DFT results

Q: What does RPBE give for tetragonal KNbO₃ (+2% uniaxial strain along [100], other dimensions held)?
A: The computed band gap is 1.47 eV.

Task: estimate the DFT-PBEsol result for B2 CoFe in Pm3̄m.
Answer: volume 11.1 Å³ per atom
As measured, it has a volume of 11.66 Å³/atom (diffraction).

Task: estimate the revPBE+D3(BJ) result for Br1 Cl2 Li3 in P6̄m2.
Answer: mean electron mass 0.47 electron masses

Task: estimate the HSE06@PBE result for Ag1 Li1 Nb2 O6 in R3 (+1.2% biaxial strain in the (0001) plane).
Answer: computed band gap 4.54 eV

Q: What does optB88-vdW give for Ag1 Au1 Sc2 in Fm3̄m (remark: without LO-TO splitting)?
A: The top optical phonon is 203 cm⁻¹.

Task: estimate the PBE+U result for Cu2 F1 Fe1 O2 in P3̄m1.
Answer: energy of formation -1.05 eV per atom

Task: estimate the HSEsol result for GeSb2Te4 in I-4m2.
Answer: computed band gap 0.00 eV

Q: What does hybrid DFT (HSE06) give for Cd3 Hg1 S3 Se1 in P3m1?
A: The computed smallest direct gap is 1.266 eV.

Q: What does DFT-PBEsol give for pyrochlore La₂Zr₂O₇ (+0.5% uniaxial strain along [111])?
A: The lattice constant a is 10.75 Å, the density is 6.125 g/cm³, the mean distance to the nearest neighbour is 2.159 Å, the shortest distance from La to its first shell of neighbours is 2.325 Å, the longest distance from La to its first shell of neighbours is 2.623 Å and the mean transverse strain is -0.136 %.
Measurements on unstrained La2Zr2O7 (Fd-3m) find a = 10.793 Å (298 K) and a density of 5940 kg/m³.

Q: What does DFT-PBE give for La2MnCoSi2 in P-4m2?
A: The lattice constant a is 4.098 Å, the lattice constant c is 7.271 Å, the density is 6.091 g/cm³, the mean distance to the nearest neighbour is 2.584 Å, the shortest distance from Mn to its first shell of neighbours is 2.353 Å and the longest distance from Mn to its first shell of neighbours is 2.353 Å.

Task: estimate the GFN1-xTB (tight binding) result for GeC in Cm (+2.4% uniaxial strain along [010]).
Answer: volume 12.9 Å³ per atom

Task: estimate the MACE-MPA-0+D3(BJ) (machine-learned potential) result for Hf1 S8 Sn3 in C2/m.
Answer: shear modulus (Hill average) 25.61 GPa, Young's modulus (Hill average) 64.51 GPa and Poisson's ratio (Hill average) 0.259

Q: What does DFT-PBE give for orthorhombic OsB₂?
A: The density of states within about 0.2 eV of the Fermi level is 0.203 states/eV per atom.

Task: estimate the DFT-PBEsol result for Ga2 Hg1 O6 Sr2 in R3̄m (on the lattice of Ba2HgGa2O6).
Answer: computed band gap 0.57 eV

Task: estimate the SevenNet-0 (machine-learned potential) result for InScO3 in R-3c.
Answer: shear modulus (Hill average) 55.05 GPa, Young's modulus (Hill average) 146.6 GPa, elastic constant C11 271.1 GPa, elastic constant C12 165.3 GPa, elastic constant C13 85.64 GPa and elastic constant C33 169.8 GPa

Q: What does MACE-MPA-0 (machine-learned potential) give for hexagonal InGaO3 in P63/mmc?
A: The elastic constant C44 is 88.55 GPa, the Poisson's ratio (Hill average) is 0.309, the longitudinal speed of sound in a polycrystal is 6.289 km/s, the transverse speed of sound in a polycrystal is 3.308 km/s and the elastic Debye temperature is 480.9 K.